Simulation summary

## H30Si14C6O25 in R-3
r2SCAN+rVV10 results
decomposition energy (negative if stable): 26 meV atom⁻¹

## monoclinic SrBiO2Br in C2/m, No. 12
DFT-PBE results
average volume per atom: 22.1 Å3/atom
experimental value: SrBiO2Br (Cmcm): volume = 20.88 Å³/atom (diffraction)

## hexagonal LuRuGe in P-62m, No. 189
DFT-r2SCAN results
formation energy from the elements: -0.79 eV per atom

## NiO2 in Pa-3
r2SCAN+rVV10 results
volumetric mass density: 5.68 g/cc
cohesive energy Ec: 4.33 eV per atom

## trigonal PtV2Br6 in P-31m, No. 162
r2SCAN+U+rVV10 results
maximum local moment m_max: 2.58 Bohr magnetons
saturation magnetisation μ_0M_s: 0.00 T

## tetragonal Li9Mn2P4H in I4/m, No. 87
r2SCAN+rVV10 results
maximum local moment m_max: 3.96 Bohr magnetons
saturation magnetisation μ_0M_s: 0.00 T
energy change from FM to the most stable non-FM ordering: -279 meV per magnetic atom

## tetragonal LuRu4B4 in P42/nmc, No. 137
DFT-PBE results
formation energy from the elements: -0.42 eV per atom

## monoclinic TlV2O5 in Cc, No. 9
DFT-HSE06 results
calculated E_gap: 2.94 eV

## orthorhombic DyMn6Al6 in Imm2, No. 44
DFT-r2SCAN results
volumetric mass density: 5.37 g/cc
decomposition energy (negative if stable): 30 meV atom⁻¹
DOS(EF): 0.48 per eV per atom

## KTlFe2O4 in R-3
DFT-r2SCAN results
volumetric mass density: 5.50 g/cc
cohesive energy Ec: 4.53 eV per atom

## monoclinic Mn2FeF6 in C2/m, No. 12
r2SCAN+U results
maximum local moment m_max: 4.26 Bohr magnetons
saturation magnetisation μ_0M_s: 0.62 T
energy change from FM to the most stable non-FM ordering: -24 meV per magnetic atom

## Cs2LiVS4 in Fddd
DFT-PBE results
volumetric mass density: 2.94 g/cc
decomposition energy (negative if stable): 21 meV atom⁻¹
cohesive energy Ec: 3.80 eV per atom

## orthorhombic manganese selenite in Pnma, No. 62
a study of an altermagnet's splitting in HSE06 (with r2SCAN+U+rVV10's k-mesh correction) results
remark: from a coarse k-mesh
mean AM spin splitting at the HSE06 level: 0.014 eV

## tetragonal iron(II) oxide in P42/m, No. 84
r2SCAN+U results
formation energy from the elements: -1.30 eV per atom
experimental value: FeO (NaCl type, Fm-3m): formation enthalpy = -266 kJ/mol

## trigonal K3P7 in P31m, No. 157
DFT-r2SCAN results
formation energy from the elements: -0.38 eV per atom

## rhombohedral iron indium selenide in R3m, No. 160
r2SCAN+rVV10 results
maximum local moment m_max: 3.30 Bohr magnetons
saturation magnetisation μ_0M_s: 0.00 T
spin polarization ratio at the Fermi energy (absolute value): 0.0 %